Computed values

DFT-PBEsol run on NiAs-type MgTe in P63/mmc, Ge substituting for Te, 1 in 24 (remark: doubtful) finished: calculated largest energy gap near the Fermi level = 0.235 eV [experimental value: undoped MgTe (F-43m): band gap 3.6 eV]